{"formula": "CaLa2TiO6", "sg": "P21/c", "xc": "DFT-r2SCAN", "remark": "doubtful: the differences between the cells may be largely numerical noise or rounding", "m_e* [mₑ]": 1.86}
{"formula": "In2Sb2PAs3", "sg": "Pmm2", "xc": "DFT-r2SCAN", "electronic density of states near the Fermi level (within about 0.2 eV) [states/eV per atom]": 0.233}
{"formula": "tetragonal O2 Sn1 Zn1", "sg": "P4mm", "xc": "DFT-PBE", "calculated bandgap [eV]": 1.21}
{"formula": "Zr4GeP7", "sg": "Pm", "xc": "PET-MAD-S 1.6 (machine-learned potential)", "wavenumber of the lowest-lying optical phonon at the Brillouin zone centre (negative if imaginary) [1/cm]": 100.0}
{"formula": "cubic As1 Au1 Cl6 K2", "sg": "Fm-3m", "xc": "PET-MAD-S 1.6 (machine-learned potential)", "wavenumber of the lowest-lying optical phonon at the Brillouin zone centre (negative if imaginary) [1/cm]": -37.76}
{"formula": "hcp Co", "sg": "P63/mmc", "xc": "DFT (LDA)", "remark": "doubtful", "average band velocity magnitude at E_F [10⁵ m/s]": 3.518}
{"formula": "PbAl2TiO6", "sg": "P4/mmm", "case": "at 10 GPa", "xc": "DFT-PBE", "hole effective mass (harmonic mean over directions) [mₑ]": 0.387}
{"formula": "monoclinic Ge2 Hf1 O8 Si1", "sg": "Pm", "case": "(001)-plane biaxial strain: -1.6%", "xc": "DFT (LDA)", "remark": "doubtful: it includes the strain energy of another functional's geometry", "E_strain [meV atom⁻¹]": 3.984}
{"formula": "rhombohedral Ge2 O6 Sn1 Ti1", "sg": "R3m", "xc": "DFT-PBEsol", "hole effective mass (harmonic mean over directions) [mₑ]": 2.070}
{"formula": "hexagonal Al1 Sb3 Sc2", "sg": "P-6m2", "xc": "optB88-vdW", "volume per atom [Å³/atom]": 25.8}
{"formula": "rhombohedral Ag2 Nb1 O6 Ta1", "sg": "R-3", "xc": "DFT-PBEsol", "m_e* [mₑ]": 0.44}
{"formula": "monoclinic Mn3 Ni3 Sn2", "sg": "Pm", "case": "ε_[100] = +2.4%, uniaxial", "xc": "DFT (LDA)", "electronic density of states near the Fermi level (within about 0.2 eV) [states/eV per atom]": 0.783, "spin polarization around the Fermi energy [%]": -2.43, "maximum local spin moment [Bohr magnetons]": 3.320}
{"formula": "monoclinic Ir1 Si4 Ta2 Zr1", "sg": "Pm", "xc": "PET-OMat-S (machine-learned potential)", "volume per atom [Å³/atom]": 15.6}
{"formula": "beta-Si3N4", "case": "at a pressure of 2.5 GPa", "xc": "DFT-r2SCAN", "calculated minimum vertical band gap [eV]": 5.235, "experiment": "Si3N4 (c (cubic), Fd-3m) at ambient pressure: band gap = 4.8 eV"}
{"formula": "Ge1 Pb3 S1 Se2 Te1", "case": "two-dimensional (2D) nanosheet, +1.5% uniaxial strain along the shortest lattice vector", "xc": "HSEsol", "remark": "doubtful", "E_vac − E_CBM [eV]": 3.60}
{"formula": "tetragonal ordered Sc0.8Ga0.2N", "sg": "I4/mmm", "xc": "HSE06+D3(BJ)-ATM", "calculated minimum vertical band gap [eV]": 1.209}
{"formula": "orthorhombic Co1 Pb4 Sc2 Zn4", "sg": "Pmm2", "xc": "DFT-PBE", "electronic density of states near the Fermi level (within about 0.4 eV) [states/eV per atom]": 0.519}
{"formula": "orthorhombic Al3 As2 Sb1", "sg": "Imm2", "xc": "DFT-HSE06", "calculated bandgap [eV]": 1.76}
{"formula": "rhombohedral ordered Mg0.2Zn0.8S", "sg": "R3m", "case": "ε_[11-20] = -3.6%, uniaxial", "xc": "PBE0", "calculated minimum vertical band gap [eV]": 4.032}
{"formula": "CrBr3", "sg": "R-3", "case": "-0.5% biaxial strain in the (0001) plane", "xc": "r2SCAN+rVV10", "m_e* [mₑ]": 1.93}
{"formula": "Al1 Ge2 S5 Sb1", "case": "two-dimensional (2D) nanosheet", "xc": "DFT-PBE", "remark": "doubtful", "E_vac − E_CBM [eV]": 4.11}
{"formula": "trigonal ordered GaSb0.75As0.25", "sg": "P3m1", "xc": "PW91", "electronic density of states near the Fermi level (within about 0.2 eV) [states/eV per atom]": 0.037}
{"formula": "Au", "sg": "Fm-3m", "case": "+1.6% biaxial strain in the (001) plane", "xc": "DFT-PBEsol", "volume per atom [Å³/atom]": 17.0, "experiment": "unstrained Au (Fm-3m): volume = 16.88 Å³/atom (293 K, diffraction)"}
{"formula": "orthorhombic Co1 Cu1 Nb1", "sg": "Imma", "case": "+2.4% strain along [001], no Poisson relaxation", "xc": "DFT-r2SCAN", "net spin moment [μ_B/atom]": 0.77}
{"formula": "rhombohedral ordered Ge2.5Si0.5N4", "sg": "R-3m", "xc": "PET-OMAD-S+D3(BJ) (machine-learned potential)", "volume per atom [Å³/atom]": 9.5}
{"formula": "HfZrSi2O8", "sg": "I-4m2", "case": "-2% biaxial strain in the (110) plane", "xc": "MACE-MPA-0 (machine-learned potential)", "volume per atom [Å³/atom]": 11.0}
{"formula": "tetragonal Al2 La1 O6 Y1", "sg": "I-42m", "xc": "PBE0@PBE", "calculated minimum vertical band gap [eV]": 6.174}
{"formula": "hexagonal BaVSe3", "xc": "DFT-PBEsol", "net spin moment [μ_B/atom]": 0.16}
{"formula": "MnCo2Ge", "sg": "Fm-3m", "xc": "MACE-MPA-0 (machine-learned potential)", "ΔE_f [eV per atom]": -0.26, "experiment": "formation enthalpy = -127 kJ/mol (give or take 0.031, at 298 K, by direct synthesis calorimetry)"}
{"formula": "SrCaZrFeO6", "sg": "F-43m", "xc": "MS2", "net spin moment [μ_B/atom]": 0.20}
{"formula": "tetragonal Cu2HgI4", "case": "ε_[110] = -1.2%, uniaxial", "xc": "DFT-PBE", "hole effective mass (harmonic mean over directions) [mₑ]": 0.437, "E_strain [meV atom⁻¹]": 0.488, "uniaxial tensile stress (negative in compression) [GPa]": -0.341}
{"formula": "monoclinic ordered WS1.25Se0.75", "sg": "Pm", "case": "(001)-plane biaxial strain: -1%", "xc": "DFT-r2SCAN", "remark": "doubtful", "m_e* [mₑ]": 0.45}